Computed values

Formula, Symmetry, System, Functional, "Calculated direct gap E_g,dir [eV]", experiment
Cd1 Li1 O4 P1, "Pnma, orthorhombic", -, HSE06@PBE, 5.131, -
ordered GaSe0.75S0.25, "P3m1, trigonal", -, PBEsol0, 2.258, -
HfSi3O8, C2/m, +2.25% shear strain between [010] and [100], HSE06@PBE, 5.507, -
GaBO2S, Ima2, +2.4% shear strain between [010] and [001], DFT (r2SCAN), 2.769, -
Nb2O5, Cmmm, "+1.6% uniaxial strain along [100], other dimensions held", HSE06@PBE, 4.030, "unstrained Nb2O5 (orthorhombic T-phase, Pbam): band gap = 3.42 eV (powder, UV-vis spectroscopy)"
beta-indium monoselenide, -, at a pressure of 1 GPa, hybrid DFT (HSE06), 1.088, InSe (P63/mmc) at ambient pressure: band gap = 1.28 eV
mercury sulfide, "P3221, trigonal", in the HgSe lattice, GW (G0W0@PBE), 3.275, "unstrained HgS (α (cinnabar, hexagonal), P3121): band gap = 2.0 eV"
wurtzite indium nitride, "P63mc, hexagonal", -1.5% [0001] uniaxial strain, HSEsol, 0.736, unstrained InN (P63mc): band gap = 0.7 eV (approximate)
ordered Ga0.5Al0.5BN2, "P3m1, trigonal", ε_biax = -4.5% in the (0001) plane, HSE06@PBE, 2.820, -
Al1 La1 N3 Sc1, "I4mm, tetragonal", -, DFT-PBE, 0.404, -
ordered Ge1.5Si1.5N4, "P-6, hexagonal", ε_biax = +1.2% in the (0001) plane, PBEsol+D3(BJ), 2.975, -
alpha-sodium aluminate, "R-3m, rhombohedral", -, HSE06@PBE, 7.126, -
ordered In0.5Ga0.5S0.25Se0.75, "P3m1, trigonal", -, HSE06@PBE, 1.326, -
Mo1 O9 W2, "Cmmm, orthorhombic", "biaxially strained by +3.6% in the (001) plane, cell otherwise fixed", HSE06@PBE, 2.308, -
SC16 aluminum arsenide, -, -, DFT-PBEsol, 0.337, "AlAs (zinc blende, F-43m): smallest direct gap = 3.03 eV (300 K)"
ordered GaAl0.5In0.5S3, "Cm, monoclinic", -, B3LYP, 2.290, -
α-Si3N4, P31c, +2.4% biaxial strain in the (11-20) plane, LAK, 5.481, "unstrained Si3N4 (P31c): optical gap = 5.6 eV (powder, diffuse reflectance edge)"
K2CuSb, Cmcm, -, PBE0, 2.615, -
copper(I) bromide, -, 2D sheet, hybrid DFT (HSE06), 3.262, -
ordered Sc0.5In0.5N, "R-3m, rhombohedral", -, LAK, 3.132, -
Y2Ni2SiTe, R3m, -1% biaxial strain in the (0001) plane, AM05, 0.777, -
Pb2GeSiO8, Cmm2, on the lattice of Sn2GeSiO8, HSE03, 1.888, -
α-BiB3O6, C2, +2.25% biaxial strain in the (100) plane, GW (G0W0@PBE), 6.092, -
ordered SnS0.5Se0.5, "Pmn21, orthorhombic", -0.5% [001] uniaxial strain, rev-vdW-DF2, 0.977, -